## ordered Ba$_{0.5}$Ca$_{0.5}$Si$_{2}$ (space group C222$_{1}$, #20), (010) in-plane biaxial strain of +1.5%
GGA-PBEsol results
average volume per atom: 23.5 Å3/atom

## BiGa$_{4}$Sb$_{3}$ (space group Cc, #9)
GGA-PBEsol results
average volume per atom: 29.3 Å3/atom

## niobium monophosphide (NbP) (space group P6$_{3}$/mmc, #194), starting from the NiAs-type structure
GGA-PBE results
average volume per atom: 15.9 Å3/atom

## Pt2NiGe2 (space group Amm2), at 2.5 GPa
GGA-PBE results
average volume per atom: 15.3 Å3/atom

## SSe$_{3}$TaW (space group P3m1, #156), (0001) in-plane biaxial strain of +1.5%
PBE+D3(BJ) results
average volume per atom: 20.5 Å3/atom

## rhombohedral rubidium germanium triiodide
vdW-DF-cx results
average volume per atom: 41.0 Å3/atom
measured: RbGeI3 (Pm-3m): volume 43.07 Å³/atom (diffraction)

## IrRu (space group P4/mmm, #123)
GGA-PBE results
average volume per atom: 14.1 Å3/atom

## BiO$_{2}$Tb$_{2}$ (space group I4/mmm, #139), (100) in-plane biaxial strain of +3%
GGA-PBE results
average volume per atom: 21.8 Å3/atom

## γ-trisilicon tetranitride (space group Fd$\bar{3}$m, #227), (001) in-plane biaxial strain of +1.2%
PET-OMat-S+D3(BJ) (machine-learned potential) results
average volume per atom: 8.4 Å3/atom
measured: unstrained Si3N4 (P63/m): volume 10.40 Å³/atom (295 K, diffraction)

## SSeW (space group P$\bar{6}$m2, #187)
PBE+D3(BJ) results
average volume per atom: 18.6 Å3/atom

## Hf$_{7}$Nb$_{2}$ (space group P$\bar{6}$m2, #187)
PET-MAD-S 1.6 (machine-learned potential) results
average volume per atom: 21.1 Å3/atom

## rock-salt hafnium monocarbide, uniaxial strain ∥ [001]: +1.5%
PBE+SOC results
average volume per atom: 12.7 Å3/atom

## titanium mononitride (TiN), uniaxial strain ∥ [001]: +2%
GFN1-xTB (tight binding) results
average volume per atom: 9.3 Å3/atom
measured: unstrained TiN (Fm-3m): volume 9.49 Å³/atom (diffraction)

## CInZr$_{2}$ MAX phase, (0001) in-plane biaxial strain of -3%
LDA results
average volume per atom: 16.9 Å3/atom

## CoCuNi (space group P3m1, #156), uniaxial strain ∥ [11$\bar{2}$0]: -2.4%
EAM (force field) results
average volume per atom: 11.2 Å3/atom

## YAH (yttrium monoaluminate), (11$\bar{2}$0) in-plane biaxial strain of +3%
GGA-PBE results
average volume per atom: 12.4 Å3/atom
measured: unstrained YAlO3 (P63/mmc): volume 12.34 Å³/atom (diffraction)

## Ca$_{3}$N$_{4}$SrZn$_{2}$ (space group Amm2, #38), (001) in-plane biaxial strain of +1.5%
r²SCAN results
average volume per atom: 17.3 Å3/atom

## Cr3Si-type triniobium aluminide, uniaxial strain ∥ [110]: +0.5%
PET-OMat-S (machine-learned potential) results
average volume per atom: 17.7 Å3/atom

## Al$_{9}$Fe$_{2}$Ho (space group P6/mmm, #191)
GGA-PBE results
average volume per atom: 16.4 Å3/atom

## InN$_{3}$Sc$_{2}$ (space group Immm, #71)
MACE-MPA-0 (machine-learned potential) results
average volume per atom: 11.9 Å3/atom

## AlHg (space group P$\bar{6}$m2, #187)
PBE+D3 results
remark: doubtful: it relaxed to a cell whose proportions differ from the given one's by over 8%
average volume per atom: 20.7 Å3/atom

## TiSi2O6 (space group C222), at 4 GPa
PET-OMAD-S+D3(BJ) (machine-learned potential) results
average volume per atom: 15.0 Å3/atom

## CNTi$_{2}$V$_{2}$ (space group C2/m, #12)
GGA-PBEsol results
average volume per atom: 11.4 Å3/atom

## BiMgO$_{5}$V (space group P2$_{1}$/c, #14)
PET-OMat-S (machine-learned potential) results
average volume per atom: 14.6 Å3/atom

## FeH$_{2}$InO$_{4}$ (space group Pm, #6)
GGA-PBEsol results
average volume per atom: 9.8 Å3/atom

## Cd3HgZn2Se6 (space group P3m1)
PET-MAD-S 1.6 (machine-learned potential) results
average volume per atom: 26.9 Å3/atom

## Cd$_{2}$HgS$_{2}$Se (space group P3m1, #156)
optB86b-vdW results
average volume per atom: 26.9 Å3/atom

## CNa$_{2}$SeZn$_{2}$ (space group P4mm, #99)
GGA-PBEsol results
average volume per atom: 17.2 Å3/atom

## Li2TaNbO6 (space group C2)
r²SCAN+rVV10 results
average volume per atom: 11.7 Å3/atom

## La2MoFeSi2 (space group P-4m2)
SevenNet-0 (machine-learned potential) results
average volume per atom: 21.6 Å3/atom

## Al$_{2}$Cl$_{2}$Cu$_{2}$PSb (space group C2, #5)
PET-OMat-S (machine-learned potential) results
average volume per atom: 25.8 Å3/atom

## ordered CdSe$_{0.2}$Te$_{0.8}$ (space group I4/mmm, #139)
r²SCAN results
average volume per atom: 27.2 Å3/atom